{"compound": "NaSn₂MoF₈", "space_group": "P-1", "method": "r2SCAN+U", "effective density of states at the valence band edge at 300 K [cm⁻³]": 1.3e+20, "spacing between the uppermost valence band and the next one of like spin [eV]": 0.22, "ΔE to VB top of opposite spin [eV]": 0.78}
{"compound": "In₂Ta₃S₆", "space_group": "R32", "method": "r2SCAN meta-GGA", "In-5s N(EF) per eV per In atom": 0.021, "In-5p N(EF) per eV per In atom": 0.057, "Ta-5d N(EF) per eV per Ta atom": 0.66, "S-3p N(EF) per eV per S atom": 0.066}
{"compound": "Ba₃BiSn₂O₉", "space_group": "P-3m1", "method": "r2SCAN meta-GGA", "formation energy from the elements [eV per atom]": -2.3}
{"compound": "KSmIn₂Br₆", "space_group": "R3", "method": "r2SCAN+rVV10", "average volume per atom [A^3/atom]": 36}
{"compound": "Ca₂CrN₂", "space_group": "C2/m", "method": "r2SCAN meta-GGA", "net magnetization [μ_B/atom]": 0.0}
{"compound": "HfTa₁₄Nb", "space_group": "Cmmm", "method": "r2SCAN meta-GGA", "spectral width of the hyperbolic regime [eV]": 0.00, "⟨ε2^inter⟩ (800–2500 nm)": 18}
{"compound": "Cm(H₂PO₂)₃·H₂O", "space_group": "P-1", "method": "r2SCAN+rVV10", "average Bader volume of Cm [Å3]": 16.3, "average volume of hydrogen atoms by Bader partitioning [Å3]": 8.1, "average volume of phosphorus atoms by Bader partitioning [Å3]": 4.7, "average volume of oxygen atoms by Bader partitioning [Å3]": 16.1}
{"compound": "FeCo", "space_group": "P4mm", "method": "r2SCAN meta-GGA", "average volume per atom [A^3/atom]": 11, "measured": "FeCo (Pm-3m): volume = 11.66 Å³/atom (diffraction)"}
{"compound": "calcium orthosilicate (Ca₂SiO₄)", "space_group": "C2/c", "method": "r2SCAN meta-GGA", "number of electrons in occupied 3p states per Si atom": 0.9, "centroid of the occupied Si 3p PDOS (E_VBM = 0) [eV]": -3.31, "number of electrons in occupied 2p states per O atom": 5.3, "centroid of the occupied O 2p PDOS (E_VBM = 0) [eV]": -1.75}
{"compound": "Rb₃Bi₂PuS₆", "space_group": "C2/m", "method": "r2SCAN+rVV10 shifted to the HSE06 gap", "refractive index n (λ → ∞)": 2.33, "ion-clamped dielectric constant": 5.42, "n at 589 nm": 2.43, "long-wavelength Δn": 0.174, "birefringence at a wavelength of 589 nm": 0.210, "direct optical absorption onset E_onset at 1 μm⁻¹ [eV]": 3.53}
{"compound": "Nb₅Te₈", "space_group": "P312", "method": "r2SCAN+rVV10", "total spin mag. moment incl. SO coupling [μB per formula unit]": 0.32}
{"compound": "Mn3Cr3S8", "space_group": "R-3m", "method": "r2SCAN meta-GGA", "Mn-3d N(EF) per eV per Mn atom": 0.37, "Cr-3d N(EF) per eV per Cr atom": 0.072, "S-3p N(EF) per eV per S atom": 0.23}
{"compound": "LaMg₁₄Ni", "space_group": "Amm2", "method": "r2SCAN meta-GGA", "formation energy from the elements [eV per atom]": 0.0}
{"compound": "ScTiFe₄", "space_group": "F-43m", "method": "r2SCAN meta-GGA", "Sc-3d N(EF) per eV per Sc atom": 0.25, "Ti-3d N(EF) per eV per Ti atom": 0.31, "Fe-3d N(EF) per eV per Fe atom": 0.34}
{"compound": "tellurium(VI) oxide (TeO₃)", "space_group": "Pna2₁", "method": "r2SCAN meta-GGA", "calculated spin-orbit-corrected direct band-gap energy [eV]": 1.74}
{"compound": "CaLa₂Au₃", "space_group": "Cmmm", "method": "r2SCAN meta-GGA", "imaginary part of the interband dielectric function at 0.5 eV": 61, "imaginary part of the interband dielectric function at 0.75 eV": 40, "imaginary part of the interband dielectric function at 1 eV": 26, "imaginary part of the interband dielectric function at 1.25 eV": 17, "imaginary part of the interband dielectric function at 1.5 eV": 13, "imaginary part of the interband dielectric function at 2 eV": 13}
{"compound": "Ti₄C₃", "space_group": "R-3m", "method": "r2SCAN meta-GGA", "perceptual lightness L*": 74, "color coordinate a*": 3, "b*": -1, "CIELAB chroma C*": 3}
{"compound": "TaB3", "space_group": "C2/m", "method": "r2SCAN meta-GGA", "electronic density of states at the Fermi level N(EF) [per eV per atom]": 0.19}
{"compound": "Ti₃VAl₂C₂", "space_group": "P3m1", "method": "r2SCAN meta-GGA", "zz component of the V electric-field-gradient tensor in its principal axis system [×10²¹ V/m²]": -0.73, "vanadium electric field gradient (EFG) asymmetry parameter": 0.00, "magnitude of the V quadrupole coupling constant [MHz]": 0.917, "max. NQR freq. (V) [MHz]": 0.196}
{"compound": "NbWIr₆", "space_group": "P-6m2", "method": "r2SCAN meta-GGA", "Nb-4d N(EF) per eV per Nb atom": 0.21, "W-5d N(EF) per eV per W atom": 0.43, "Ir-5d N(EF) per eV per Ir atom": 0.43}
{"compound": "LaCuAgIn", "space_group": "F-43m", "method": "r2SCAN meta-GGA", "calculated band gap [eV]": 0.0}
{"compound": "Na3Bi2SbS6", "space_group": "C2/m", "method": "r2SCAN shifted to the HSE06 gap+SOC", "refractive index n at 36° from [100] (λ = 589 nm)": 3.24, "refractive index along the b axis at 589 nm": 3.89, "principal refractive index at 589 nm (axis inclined 51° to c)": 3.98}
{"compound": "CaSc₄O₆", "space_group": "Cmcm", "method": "r2SCAN meta-GGA", "plasma frequency [eV]": 2.92, "Fermi-surface rms average of vF [×10⁵ m/s]": 3.42, "ρ0 × λ [×10⁻¹⁶ Ω m²]": 21.4, "lowest Drude plasma frequency [eV]": 0.89, "maximum Drude plasma frequency [eV]": 3.77, "resistivity scaling figure of merit ρλ for the best axis [×10⁻¹⁶ Ω m²]": 13.7}
{"compound": "uranium(IV) oxysulfide (UOS)", "space_group": "P4/nmm", "method": "r2SCAN meta-GGA", "degree of spin polarization of the current [%]": 100}